According to GGA-PBE, cubic Co₃PbC (space group Pm-3m) has a volume per atom of 11.9 Å³ per atom. According to SevenNet-0 (machine-learned potential), monoclinic Bi₄NO₄Cl (space group C2/m) has a volume per atom of 18.9 Å³ per atom. According to GGA-PBEsol, orthorhombic Tl₂Ga₂SeTe₃ (space group Pmm2) (at 4.5 GPa) has a volume per atom of 24.8 Å³ per atom. At the PBE+U level, tetragonal Li₂FeHfF₈ (space group I-4) shows a volume per atom of 11.0 Å³ per atom. At the EAM (force field) level, CoCu3Al3 (space group R3m) (-1.2% biaxial strain in the (0001) plane) (remark: doubtful: it relaxed to a cell whose proportions differ from the given one's by over 8%) shows a volume per atom of 13.6 Å³ per atom. At the PBE+U level, LiYCr3O8 (space group P3m1) shows a volume per atom of 11.3 Å³ per atom. According to PBE+D3, zinc-blende CdTe (space group F-43m) has a volume per atom of 35.3 Å³ per atom. Experiment gives it a volume of 34.01 Å³/atom (diffraction). According to PBE+U, cubic Eu₄PdIn₁₂ (space group Im-3m) has a volume per atom of 26.9 Å³ per atom. At the GGA-PBEsol level, SrZrO3 (space group P4mm) shows a volume per atom of 14.3 Å³ per atom. When SrZrO3 (Pnma) is measured, the volume is 13.79 Å³/atom (diffraction). According to rev-vdW-DF2, tetragonal SrPbBr₄ (space group P4/nmm) (at 2 GPa) has a volume per atom of 29.1 Å³ per atom. According to PET-OMat-S (machine-learned potential), Sn3Ge3N8 (space group R3) (-2.4% biaxial strain in the (0001) plane) has a volume per atom of 13.1 Å³ per atom. According to rigid-ion Morse (force field), SiGeO4 (space group F-43m) has a volume per atom of 18.9 Å³ per atom. According to RPBE, zinc-blende InP has a volume per atom of 27.2 Å³ per atom. Experiment gives InP (F-43m) a volume of 25.03 Å³/atom (diffraction). According to PET-OMat-S (machine-learned potential), orthorhombic Pt₅PdGe₂Si (space group Amm2) (at 3 GPa) has a volume per atom of 15.2 Å³ per atom. At the vdW-DF2 level, rhombohedral FeCl₂ (space group R-3m) (biaxially strained by +0.75% in the (0001) plane) shows a volume per atom of 23.1 Å³ per atom. When unstrained FeCl2 (R-3m) is measured, the volume is 21.91 Å³/atom (diffraction). At the GGA-PBEsol level, orthorhombic LiMgN (biaxially strained by -3% in the (100) plane) shows a volume per atom of 9.9 Å³ per atom.